Computed values

- hcp Mg (space group P6$_3$/mmc, #194): PET-OMAD-S (machine-learned potential) volume 22 Å³ per atom [measured: volume 23.24 Å³/atom (diffraction)]
- K3NaCr2O8 (space group P-3m1): DFT-r2SCAN calculated smallest direct gap 3.102 eV
- SnGeSeTe, sheet: DFT-PBEsol (remark: doubtful) electron affinity 3.5 eV
- PbS, 2D sheet: DFT-HSE06 (remark: doubtful) electron affinity 4.6 eV
- Zr$_2$N$_2$ClBr (space group Pmm2, #25): DFT-PBE (remark: doubtful) hole mass (harmonic mean over directions) 0.688 m_e
- 4H-SnSe$_2$, ε$_{biax}$ = -3% in the (0001) plane: PBE+D3(BJ) energy relative to the unstrained cell 18.41 meV/atom, mean in-plane stress, positive in tension -4.028 GPa
- MoW (space group Cmmm, #65): DFT-PBEsol density of states within about 0.2 eV of the Fermi level 0.540 states/eV per atom, mean Fermi velocity 7.582 10⁵ m/s
- La$_3$Si$_2$ (space group P4/mbm, #127), ε$_{biax}$ = -0.8% in the (001) plane: DFT-r2SCAN lattice constant a 7.873 Å, lattice constant c 4.508 Å, density 5.620 g/cm³, mean distance to the nearest neighbour 2.896 Å, shortest distance from Si to its first shell of neighbours 2.415 Å, longest distance from Si to its first shell of neighbours 2.415 Å [measured: unstrained La3Si2 (P4/mbm): a = 7.87, c = 4.5 Å, density 5.633 g/cm³ (X-ray)]
- FeCs$_6$Ge$_2$O$_8$ (space group P-1, #2): DFT-r2SCAN net moment 0.2 μB per atom
- SnPbTe$_2$ (space group Pmm2, #25): DFT-r2SCAN volume 34 Å³ per atom
- α-HFeO$_2$, +1.5% uniaxial deformation along [100]: WC net moment 0.0 μB per atom
- GaInTe$_2$ (space group I222, #23): DFT-PBEsol (remark: doubtful: the gap is so narrow that the bands may be crossed or inverted) calculated smallest direct gap 0.072 eV
- SnGe$_4$Si$_7$ (space group Cm, #8): SevenNet-0 (machine-learned potential) energy of formation 0.0 eV per atom
- GeSi$_5$N$_8$ (space group I-4, #82), ε$_{biax}$ = +3% in the (001) plane: DFT-PBE (remark: doubtful) hole mass (harmonic mean over directions) 1.436 m_e, energy relative to the unstrained cell 19.28 meV/atom
- NiRuCl$_6$, 2D sheet: DFT (LDA) ionization potential 6.2 eV
- Ti4Nb4Si5Ge3 (space group Pm): DFT-PBEsol energy of formation -0.5 eV per atom
- In8P7As (space group R3), -1.2% uniaxial strain along [0001]: DFT-r2SCAN energy relative to the unstrained cell 1.056 meV/atom, uniaxial stress, positive in tension -1.162 GPa
- MnFePtNi9 (space group Amm2): PET-OMat-S (machine-learned potential) lowest optical phonon at the zone centre (negative if imaginary) 87.82 cm⁻¹
- VTiP (space group Pnma, #62): DFT-PBE lattice constant a 6.369 Å, lattice constant b 3.345 Å, lattice constant c 7.659 Å
- Al$_3$InN$_4$ (space group P3m1, #156), uniaxial strain ∥ [0001]: -3.6%, transverse dimensions constant: DFT (LDA) calculated smallest direct gap 1.771 eV
- SiGe (space group Pm, #6), ε$_{biax}$ = +1% in the (001) plane: GFN1-xTB (tight binding) energy relative to the unstrained cell 2.260 meV/atom, mean in-plane stress, positive in tension 1.540 GPa
- wurtzite GaAs: LAK volume 24 Å³ per atom [measured: GaAs (F-43m): volume 22.59 Å³/atom (diffraction)]
- Re$_2$Se$_3$S, 2D sheet, under an in-plane biaxial strain of -1.5%: DFT-PBEsol (remark: doubtful) ionization potential 5.2 eV
- InScY$_6$N$_8$ (space group C2/m, #12), -2.4% uniaxial deformation along [001]: DFT (LDA) longest distance from N to its first shell of neighbours 2.414 Å, mean transverse strain 0.588 %